Simulation summary

cubic TiPbO₃, under an applied pressure of 2.5 GPa | LDA | cell volume per atom 12 Å³ per atom [experiment: TiPbO3 (P4mm) at ambient pressure: volume 12.62 Å³/atom (298 K, diffraction)]
MnSi₂ (I4/mcm) | r2SCAN | average DOS within approximately ±0.2 eV of the Fermi level 0.497 states/eV per atom
AlPO₄ (P6₃mc), -2.4% equibiaxial strain in (0001) | HSE06@PBE | calculated band gap 7.0 eV [experiment: unstrained AlPO4 (phase not stated): optical gap 8.1 eV]
ordered SnS₁.₅Se₀.₅ (Cm), +1.5% equibiaxial strain in (100) | PBE+D3 | calculated band gap 1.0 eV
ordered Zr₀.₂₅Ti₀.₇₅Si₀.₅Ge₀.₅ (Pm) | revPBE | average DOS within approximately ±0.2 eV of the Fermi level 0.386 states/eV per atom
Tl₂GeCl₃I₃ (R3m) | rev-vdW-DF2 | cell volume per atom 33 Å³ per atom
fcc Co | optB88-vdW | single-crystal elastic constant C12 175.7 GPa | single-crystal elastic constant C44 142.0 GPa | highest spin magnetic moment among all atomic sites 1.613 μ_B [experiment: C12 160 GPa (298 K), C44 92 GPa (298 K); Co (cubic close-packed (fcc), nanocrystalline, Fm-3m): ordered moment 1.8 μB (film, 21.6 nm, for Co, 300 K, SQUID magnetometry)]
Al₂Sc₂Y₃N₇ (R3m) | PET-OMat-S (machine-learned potential) | heat of formation -1.5 eV per atom
La₂MgS₄ (Fd-3m), under an applied pressure of 3 GPa | PBEsol | static dielectric constant ε0 15
NiPdSi₄ (R-3m) | optB86b-vdW | average DOS within approximately ±0.2 eV of the Fermi level 0.336 states/eV per atom
Hf2Ti2VN5 (I4/mmm), +2% biaxial strain in the (001) plane, other dimensions held | MACE-MPA-0 (machine-learned potential) | ΔE vs. the undeformed cell 15.17 meV/atom | mean in-plane stress (negative in compression) 10.98 GPa
MnFePd6 (P4/mmm), on the lattice of MnFeNi6 | WC | average DOS within approximately ±0.2 eV of the Fermi level 0.764 states/eV per atom | electron spin polarization in an energy window around EF -1.39 % | highest spin magnetic moment among all atomic sites 3.177 μ_B
Zn₂AsI (R3m), (0001) biaxial strain, ε∥ = +2%, ε⊥ = 0 | WC | ΔE vs. the undeformed cell 7.759 meV/atom | mean in-plane stress (negative in compression) 2.226 GPa
SnSeTe (P3m1), on the lattice of PtSeTe | rev-vdW-DF2 | average DOS within approximately ±0.2 eV of the Fermi level 0.406 states/eV per atom | average band velocity magnitude at EF 9.110 10⁵ m/s | Hill-averaged shear modulus GH 17.92 GPa | E_Hill 51.25 GPa | single-crystal elastic constant C11 154.8 GPa | single-crystal elastic constant C12 87.60 GPa
Cd3HgZn2Te6 (P3m1), at 4.5 GPa | PET-MAD-S 1.6 (machine-learned potential) | cell volume per atom 30 Å³ per atom
Zn2SSe (P-4m2), +0.75% biaxial strain in the (110) plane | PBE+D3(BJ) | cell volume per atom 21 Å³ per atom